DFT results

Ti$_{2}$SiGe (space group Pmmm), +2.4% (100) biaxial strain; PBE; lattice constant a 3.588 Å; b lattice parameter 3.882 Å; c lattice constant 4.553 Å; mass density 5.143 g/cc; mean distance to the closest neighbouring atom 2.643 Å; minimum distance from Si to its nearest neighbors 2.643 Å
SbScO3 (space group P4mm); r²SCAN (remark: doubtful: it includes the strain energy of another functional's geometry); ΔE$_{f}$ -2.40 eV/atom
Zr$_{5}$CN$_{4}$ (space group R$\bar{3}$m); PET-MAD-S 1.6 (machine-learned potential); ΔE$_{f}$ -1.82 eV/atom
Cd$_{2}$SSe (space group P3m1), +2.25% biaxial strain parallel to (0001), zero out-of-plane strain; Stillinger-Weber (force field); frequency of the lowest Γ-point optical mode (negative values denote imaginary frequencies) 83.19 cm-1
PdAu$_{4}$Cu$_{3}$Sn$_{4}$ (space group C2/m), under uniaxial strain of -2.4% in the [001] direction; LDA; DOS near E$_{F}$ (about ±0.4 eV) 0.320 states/eV per atom; uniaxial stress (tension positive) -3.178 GPa
ilmenite-type CdSnO$_{3}$; PBEsol; volume 13.0 Å³/atom
gamma-InSe (space group R3m); LDA (remark: without LO-TO splitting); highest-frequency Γ mode without LO–TO splitting 230 cm-1; vs experiment: highest zone-centre phonon = 227 cm⁻¹ (gamma (layered), Raman)
Hf$_{2}$CN (space group R$\bar{3}$m); LDA; ΔE$_{f}$ -1.64 eV/atom